Computed values

According to LDA, diamond cubic tin has a volume of 33.0 Å^3/atom. When it is measured, the volume is 34.19 Å³/atom (diffraction).
According to LDA, WTe2 (tungsten telluride) (R3m) has a volume of 24.3 Å^3/atom.
According to WC, La (lanthanum) (Im-3m) has a volume of 34.7 Å^3/atom. Experiment gives La (Fm-3m) a volume of 37.13 Å³/atom (diffraction).
At the SevenNet-l3i5+D3(BJ) (machine-learned potential) level, ordered Sn0.25Ge0.625Si0.125 (C2) shows a volume of 24.9 Å^3/atom.
At the PBEsol level, TaNb5As2P4 (Imm2) (biaxially strained by +0.5% in the (001) plane) shows a volume of 16.1 Å^3/atom.
According to PET-MAD-S 1.6 (machine-learned potential), TiN (titanium mononitride) (biaxially strained by +1.5% in the (001) plane) has a volume of 9.8 Å^3/atom. As measured, unstrained TiN (Fm-3m) has a volume of 9.49 Å³/atom (diffraction).
According to r2SCAN, ordered ZnSe0.5Te0.5 (R3m) has a volume of 25.4 Å^3/atom.
At the PBE+D3(BJ) level, VWS2Se2 (P-6m2) (pressurized to 2 GPa) shows a volume of 17.6 Å^3/atom.
According to CHGNet 0.3.0 (machine-learned potential), ordered Mg0.5Hg0.5F2 (Cmmm) (biaxially strained by -1.6% in the (100) plane) has a volume of 14.2 Å^3/atom.
According to PBEsol, Li5ZrNAs2 (P4/mmm) has a volume of 14.9 Å^3/atom.
According to r2SCAN+D3(BJ), SnZnO2 (Pm) (pressurized to 8 GPa) has a volume of 13.2 Å^3/atom.
At the BLYP level, rock-salt indium(III) nitride shows a volume of 13.6 Å^3/atom. In the lab, InN (P63mc) shows a volume of 15.39 Å³/atom (diffraction).
According to CHGNet 0.3.0 (machine-learned potential), LiBiHf2O6 (I-42m) (pressurized to 4 GPa) has a volume of 12.8 Å^3/atom.
According to PBE, A15 Mo3Ga (Pm-3n) (biaxially strained by +1% in the (001) plane) has a volume of 15.5 Å^3/atom. As measured, unstrained Mo3Ga (Pm-3n) has a volume of 15.05 Å³/atom (2 K, diffraction).
At the rev-vdW-DF2 level, ordered W0.75Mo0.25Se2 (P-6m2) (uniaxially strained by +0.75% along [1-100]) shows a volume of 20.7 Å^3/atom.
According to PW91, ordered AlP0.25As0.75 (Cm) has a volume of 23.1 Å^3/atom.